First-principles data

YOF (yttrium oxide fluoride) in P2_1/c; r²SCAN; average linear thermal expansion coefficient at room temperature 6.9 ×10⁻⁶ K⁻¹; average linear CTE (300–1000 K) 8.1 ×10⁻⁶ K⁻¹; full-QHA average linear expansion coefficient α at room temperature 7.1 ×10⁻⁶ K⁻¹; mean Gruneisen coefficient γ(300 K) 1.08; isochoric temperature derivative of pressure at room temperature 2.6 MPa/K; zero-point lattice expansion ΔV/V 0.66 % of volume
CuAu-ordered GaAs0.5P0.5; r²SCAN; average linear thermal expansion coefficient at room temperature 5.9 ×10⁻⁶ K⁻¹; average linear CTE (300–1000 K) 6.6 ×10⁻⁶ K⁻¹; full-QHA average linear expansion coefficient α at room temperature 6.0 ×10⁻⁶ K⁻¹; mean Gruneisen coefficient γ(300 K) 0.80; isochoric temperature derivative of pressure at room temperature 1.4 MPa/K; zero-point lattice expansion ΔV/V 0.42 % of volume [measured: GaAs0.5P0.5 (alloy, F-43m): linear thermal expansion coefficient = 5.91 10⁻⁶/K (lattice constant measurements)]
CaZn in Cmcm; r²SCAN; average linear thermal expansion coefficient at room temperature 20.0 ×10⁻⁶ K⁻¹; full-QHA average linear expansion coefficient α at room temperature 23.0 ×10⁻⁶ K⁻¹; electronic contribution to the thermal expansion coefficient 0.1 ×10⁻⁶ K⁻¹; mean Gruneisen coefficient γ(300 K) 1.31; isochoric temperature derivative of pressure at room temperature 2.0 MPa/K; zero-point lattice expansion ΔV/V 0.58 % of volume
SrCu2O3 in Cmmm; r²SCAN; average linear thermal expansion coefficient at room temperature 11.5 ×10⁻⁶ K⁻¹; full-QHA average linear expansion coefficient α at room temperature 12.1 ×10⁻⁶ K⁻¹; mean Gruneisen coefficient γ(300 K) 1.15; isochoric temperature derivative of pressure at room temperature 3.0 MPa/K; zero-point lattice expansion ΔV/V 0.76 % of volume; equilibrium volume at room temperature 13.38 Å^3/atom
BaV4O9 in P2/c; r2SCAN+U; average linear thermal expansion coefficient at room temperature 12.4 ×10⁻⁶ K⁻¹; full-QHA average linear expansion coefficient α at room temperature 13.8 ×10⁻⁶ K⁻¹; mean Gruneisen coefficient γ(300 K) 1.09; isochoric temperature derivative of pressure at room temperature 2.8 MPa/K; zero-point lattice expansion ΔV/V 0.73 % of volume; equilibrium volume at room temperature 12.20 Å^3/atom [measured: volume = 11.66 Å³/atom (100 K, diffraction)]
Ir3Si in I4/mcm; r²SCAN; average linear thermal expansion coefficient at room temperature 7.3 ×10⁻⁶ K⁻¹; average linear CTE (300–1000 K) 7.8 ×10⁻⁶ K⁻¹; full-QHA average linear expansion coefficient α at room temperature 7.7 ×10⁻⁶ K⁻¹; electronic contribution to the thermal expansion coefficient 0.1 ×10⁻⁶ K⁻¹; mean Gruneisen coefficient γ(300 K) 2.48; isochoric temperature derivative of pressure at room temperature 7.0 MPa/K
BaGe2O5 (barium digermanate) in Cmce; r²SCAN; average linear thermal expansion coefficient at room temperature 10.5 ×10⁻⁶ K⁻¹; full-QHA average linear expansion coefficient α at room temperature 11.4 ×10⁻⁶ K⁻¹; mean Gruneisen coefficient γ(300 K) 1.26; isochoric temperature derivative of pressure at room temperature 3.2 MPa/K; zero-point lattice expansion ΔV/V 0.73 % of volume; equilibrium volume at room temperature 12.45 Å^3/atom
ordered In0.25Ga0.75As in P-43m; r2SCAN+rVV10; average linear thermal expansion coefficient at room temperature 6.1 ×10⁻⁶ K⁻¹; average linear CTE (300–1000 K) 6.6 ×10⁻⁶ K⁻¹; full-QHA average linear expansion coefficient α at room temperature 6.3 ×10⁻⁶ K⁻¹; mean Gruneisen coefficient γ(300 K) 0.78; isochoric temperature derivative of pressure at room temperature 1.3 MPa/K; zero-point lattice expansion ΔV/V 0.35 % of volume
geikielite (magnesium titanium trioxide); r²SCAN; average linear thermal expansion coefficient at room temperature 8.2 ×10⁻⁶ K⁻¹; average linear CTE (300–1000 K) 9.9 ×10⁻⁶ K⁻¹; full-QHA average linear expansion coefficient α at room temperature 8.4 ×10⁻⁶ K⁻¹; mean Gruneisen coefficient γ(300 K) 1.42; isochoric temperature derivative of pressure at room temperature 4.2 MPa/K; zero-point lattice expansion ΔV/V 0.89 % of volume [measured: linear thermal expansion coefficient = 9.2 10⁻⁶/K (313 to 673 K, commercial dielectric ceramic grade)]
zinc-blende GaSb in F-43m; r2SCAN+rVV10; average linear thermal expansion coefficient at room temperature 6.4 ×10⁻⁶ K⁻¹; average linear CTE (300–1000 K) 6.7 ×10⁻⁶ K⁻¹; full-QHA average linear expansion coefficient α at room temperature 6.6 ×10⁻⁶ K⁻¹; mean Gruneisen coefficient γ(300 K) 0.76; isochoric temperature derivative of pressure at room temperature 1.1 MPa/K; zero-point lattice expansion ΔV/V 0.32 % of volume [measured: linear thermal expansion coefficient = 6.3 10⁻⁶/K (zincblende, 293 K), Grüneisen parameter = 0.75 (high-temperature value, thermal expansion)]
CuAlTe2 (copper aluminium ditelluride) in I-42d; r2SCAN+rVV10; average linear thermal expansion coefficient at room temperature 8.0 ×10⁻⁶ K⁻¹; average linear CTE (300–1000 K) 8.6 ×10⁻⁶ K⁻¹; full-QHA average linear expansion coefficient α at room temperature 8.4 ×10⁻⁶ K⁻¹; mean Gruneisen coefficient γ(300 K) 0.97; isochoric temperature derivative of pressure at room temperature 1.4 MPa/K; zero-point lattice expansion ΔV/V 0.42 % of volume [measured: linear thermal expansion coefficient = 9.13 10⁻⁶/K (chalcopyrite, powder, 298 K, average over directions, (2a+c)/3, X-ray diffraction)]
MgO (magnesium monoxide); r²SCAN; average linear thermal expansion coefficient at room temperature 10.7 ×10⁻⁶ K⁻¹; average linear CTE (300–1000 K) 13.0 ×10⁻⁶ K⁻¹; full-QHA average linear expansion coefficient α at room temperature 11.2 ×10⁻⁶ K⁻¹; mean Gruneisen coefficient γ(300 K) 1.58; isochoric temperature derivative of pressure at room temperature 5.2 MPa/K; zero-point lattice expansion ΔV/V 1.17 % of volume [measured: linear thermal expansion coefficient = 14 10⁻⁶/K (ceramic, mean), Grüneisen parameter = 1.515 (rock salt, 293 K)]
LaAuSb in P6_3/mmc; r2SCAN+rVV10; average linear thermal expansion coefficient at room temperature 12.8 ×10⁻⁶ K⁻¹; average linear CTE (300–1000 K) 13.0 ×10⁻⁶ K⁻¹; full-QHA average linear expansion coefficient α at room temperature 13.9 ×10⁻⁶ K⁻¹; mean Gruneisen coefficient γ(300 K) 1.81; isochoric temperature derivative of pressure at room temperature 2.7 MPa/K; zero-point lattice expansion ΔV/V 0.28 % of volume
Gd2O3 (gadolinium sesquioxide) in Ia-3; r²SCAN; average linear thermal expansion coefficient at room temperature 6.7 ×10⁻⁶ K⁻¹; average linear CTE (300–1000 K) 7.7 ×10⁻⁶ K⁻¹; full-QHA average linear expansion coefficient α at room temperature 6.9 ×10⁻⁶ K⁻¹; mean Gruneisen coefficient γ(300 K) 1.28; isochoric temperature derivative of pressure at room temperature 2.8 MPa/K; zero-point lattice expansion ΔV/V 0.55 % of volume [measured: linear thermal expansion coefficient = 10 10⁻⁶/K (303 to 1113 K)]
Co2FeSi in Fm-3m; r²SCAN; average linear thermal expansion coefficient at room temperature 8.1 ×10⁻⁶ K⁻¹; average linear CTE (300–1000 K) 8.8 ×10⁻⁶ K⁻¹; full-QHA average linear expansion coefficient α at room temperature 8.4 ×10⁻⁶ K⁻¹; electronic contribution to the thermal expansion coefficient -0.1 ×10⁻⁶ K⁻¹; mean Gruneisen coefficient γ(300 K) 1.61; isochoric temperature derivative of pressure at room temperature 5.4 MPa/K
ordered Ge0.5Si0.5O2 in P3_121; r²SCAN; average linear thermal expansion coefficient at room temperature 7.8 ×10⁻⁶ K⁻¹; average linear CTE (300–1000 K) 9.5 ×10⁻⁶ K⁻¹; full-QHA average linear expansion coefficient α at room temperature 8.0 ×10⁻⁶ K⁻¹; mean Gruneisen coefficient γ(300 K) 0.48; isochoric temperature derivative of pressure at room temperature 0.97 MPa/K; zero-point lattice expansion ΔV/V 0.82 % of volume
Ru3IrO8 in Immm; r²SCAN; average linear thermal expansion coefficient at room temperature 4.5 ×10⁻⁶ K⁻¹; average linear CTE (300–1000 K) 6.0 ×10⁻⁶ K⁻¹; full-QHA average linear expansion coefficient α at room temperature 4.5 ×10⁻⁶ K⁻¹; mean Gruneisen coefficient γ(300 K) 1.23; isochoric temperature derivative of pressure at room temperature 3.5 MPa/K; zero-point lattice expansion ΔV/V 0.71 % of volume
Fe3GaGe2 in P6/mmm; r²SCAN; average linear thermal expansion coefficient at room temperature 11.3 ×10⁻⁶ K⁻¹; average linear CTE (300–1000 K) 12.2 ×10⁻⁶ K⁻¹; full-QHA average linear expansion coefficient α at room temperature 12.0 ×10⁻⁶ K⁻¹; electronic contribution to the thermal expansion coefficient 0.1 ×10⁻⁶ K⁻¹; mean Gruneisen coefficient γ(300 K) 1.59; isochoric temperature derivative of pressure at room temperature 4.2 MPa/K
Bi3SbTe6 in R-3m; r2SCAN+rVV10; average linear thermal expansion coefficient at room temperature 14.0 ×10⁻⁶ K⁻¹; average linear CTE (300–1000 K) 14.2 ×10⁻⁶ K⁻¹; mean Gruneisen coefficient γ(300 K) 0.97; isochoric temperature derivative of pressure at room temperature 1.1 MPa/K; zero-point lattice expansion ΔV/V 0.24 % of volume; equilibrium volume at room temperature 34.96 Å^3/atom
CaMnGe in P4/nmm; r²SCAN; average linear thermal expansion coefficient at room temperature 14.1 ×10⁻⁶ K⁻¹; average linear CTE (300–1000 K) 14.6 ×10⁻⁶ K⁻¹; full-QHA average linear expansion coefficient α at room temperature 15.0 ×10⁻⁶ K⁻¹; electronic contribution to the thermal expansion coefficient -0.1 ×10⁻⁶ K⁻¹; mean Gruneisen coefficient γ(300 K) 1.28; isochoric temperature derivative of pressure at room temperature 2.3 MPa/K
MgAl10O16 in R3m; r²SCAN; average linear thermal expansion coefficient at room temperature 5.0 ×10⁻⁶ K⁻¹; average linear CTE (300–1000 K) 7.0 ×10⁻⁶ K⁻¹; full-QHA average linear expansion coefficient α at room temperature 5.1 ×10⁻⁶ K⁻¹; mean Gruneisen coefficient γ(300 K) 1.07; isochoric temperature derivative of pressure at room temperature 3.0 MPa/K; zero-point lattice expansion ΔV/V 0.90 % of volume
trigonal Te in P3121; r2SCAN+rVV10; average linear thermal expansion coefficient at room temperature 20.0 ×10⁻⁶ K⁻¹; mean Gruneisen coefficient γ(300 K) 1.02; isochoric temperature derivative of pressure at room temperature 1.2 MPa/K; zero-point lattice expansion ΔV/V 0.21 % of volume; equilibrium volume at room temperature 34.88 Å^3/atom; ρ(300 K) 6.08 g/cm³ [measured: linear thermal expansion coefficient = 16.8 10⁻⁶/K (hexagonal), Grüneisen parameter = 0.92 (298 K), volume = 33.99 Å³/atom (diffraction), density = 6237 kg/m³ (hexagonal, 298 K)]
LaMgPd in P-62m; r²SCAN; average linear thermal expansion coefficient at room temperature 15.0 ×10⁻⁶ K⁻¹; average linear CTE (300–1000 K) 15.5 ×10⁻⁶ K⁻¹; full-QHA average linear expansion coefficient α at room temperature 16.2 ×10⁻⁶ K⁻¹; electronic contribution to the thermal expansion coefficient 0.2 ×10⁻⁶ K⁻¹; mean Gruneisen coefficient γ(300 K) 1.63; isochoric temperature derivative of pressure at room temperature 2.8 MPa/K
polar orthorhombic zirconium(IV) oxide; r²SCAN; average linear thermal expansion coefficient at room temperature 7.6 ×10⁻⁶ K⁻¹; average linear CTE (300–1000 K) 8.8 ×10⁻⁶ K⁻¹; full-QHA average linear expansion coefficient α at room temperature 7.9 ×10⁻⁶ K⁻¹; mean Gruneisen coefficient γ(300 K) 1.64; isochoric temperature derivative of pressure at room temperature 4.5 MPa/K; zero-point lattice expansion ΔV/V 0.68 % of volume [measured: ZrO2 (P21/c): linear thermal expansion coefficient = 7.07 10⁻⁶/K (295 K, compiled room-temperature measurements)]